| formula | space group | system | theory | remark | result | measured |
|---|---|---|---|---|---|---|
| (0 1 0) orthorhombic In$_2$GaSb$_3$ surface | Imm2 | 20.3 Å thick layer | r2SCAN+rVV10 | - | calculated band gap 0.44 eV | - |
| Mg2ZnO3 | Immm | - | PBEsol0 | - | calculated band gap 5.12 eV | - |
| (0 0 1) monoclinic ordered Zr$_{0.5}$Ti$_{0.5}$O$_2$ surface | P2$_1$ | 10.3 Å thick layer | r2SCAN+rVV10 | - | electron affinity 1.47 eV | - |
| willemite-II Si$_3$N$_4$ | - | $\mathrm{B_{Si}}$, site fraction 1/12 | r2SCAN | - | net spin moment of the cell 1 μB; largest spin moment on one atom 0.044 μB | - |
| (1 1 0) CsCl-type FeAl surface | - | 4.0 Å thick layer | PBEsol | - | calculated band gap 0.00 eV | bulk FeAl (Pm-3m): band gap 0 eV (metallic, no gap) |
| tetragonal ordered PbS$_{0.5}$Se$_{0.5}$ | P4/nmm | - | r2SCAN | - | calculated widest gap near the Fermi level 0.641 eV; calculated gap between filled and empty levels 0.641 eV | PbS0.5Se0.5 (alloy, Fm-3m): band gap 0.33 eV (300 K) |
| HfTa2C3 | I4/mmm | neutral Ta-on-Hf antisite, 30-atom cell, from the pure elements | r2SCAN | - | defect formation energy 0.87 eV | - |
| (1 0 1) ThCr2Si2-type LaNi$_2$As$_2$ surface | - | 7.6 Å thick layer | PBEsol | - | surface energy 1.14 J/m2 | - |
| BN | - | sheet | r2SCAN+rVV10 | - | ionization energy 6.01 eV | - |
| monoclinic ordered Hf$_{0.5}$Ti$_{0.5}$O$_2$ | Cm | $\mathrm{N_{O}}$ (next to 1 Hf and 2 Ti), with 6.25% nitrogen | PBE | - | lattice constant a 12.96 Å; lattice constant b 3.899 Å; lattice constant c 6.847 Å; mean distance from the doped site to its 3 nearest neighbours 2.119 Å; change in volume per atom 1.039 % | - |
| tetragonal Fe$_3$Co$_2$Pt | P4/mmm | - | LDA | - | net moment 2.00 μB/atom | - |
| (1 1 0) γ-CuCl surface | - | 5.8 Å thick layer | PBE | doubtful: the cells may differ in a second way, such as a distortion that only some of them made, so their differences needn't come from the stated change | mean distance to the nearest neighbour 2.259 Å; distance between the film's outermost nuclei 4.341 Å; shortest distance between two atoms 2.233 Å | - |
| half-Heusler LuNiSb | F-43m | (110) surface, 4.4 Å film | PBEsol | - | electron affinity 3.38 eV | - |
| monoclinic As$_2$SSeBrCl | Pm | - | r2SCAN+D3(BJ)-ATM | - | mean electron mass 0.41 m_e | - |
| rhombohedral ordered CdS$_{0.5}$Se$_{0.5}$ | R3m | $\mathrm{As_{S}}$, biaxially strained by +0.5% in the (0001) plane ({111} in cubic notation), substituted fraction 1/7 | MACE-MPA-0 (machine-learned potential) | - | substitution energy 1.33 eV | - |
| (0 1 0) orthorhombic Na$_2$SeO$_4$ surface | Fddd | 5.2 Å thick layer | PBE | - | calculated smallest direct gap 3.598 eV | - |